Computed values

PBEsol gives PtZr6Sb2 in P-62m an atomic volume of 21.3 Å^3/atom.

r2SCAN predicts that Hg6S2TeSe3 in P1 has an atomic volume of 29.2 Å^3/atom.

PBEsol predicts that Sr3SiO in Imma has an atomic volume of 25.0 Å^3/atom. Experiment gives Sr3SiO (Pnma) a volume of 25.54 Å³/atom (diffraction).

revTPSS gives Mg3CdTe4 in Pmm2 an atomic volume of 34.3 Å^3/atom.

LDA predicts that KSe8 in I-4m2 has an atomic volume of 31.2 Å^3/atom.

SG4 gives Zn3AgCu2Pd6 in P-1 an atomic volume of 14.0 Å^3/atom.

r2SCAN predicts that HgZnMgO3 in P2/m (-1% axial strain in the [001] direction) has an atomic volume of 11.9 Å^3/atom.

MACE-MPA-0 (machine-learned potential) predicts that Cr4NbZr in F-43m has an atomic volume of 14.7 Å^3/atom.

PET-OMat-S (machine-learned potential) gives Zn5TiSb in P4/mmm an atomic volume of 17.9 Å^3/atom.

PBEsol gives Mo2NbSi6 in C222 an atomic volume of 13.6 Å^3/atom.

rSCAN predicts that AgI3 in R-3m has an atomic volume of 40.1 Å^3/atom.

PBEsol gives rock-salt ScN in Fm-3m (+1.5% axial strain in the [111] direction) an atomic volume of 11.3 Å^3/atom. As measured, unstrained ScN (Fm-3m) has a volume of 10.94 Å³/atom (diffraction).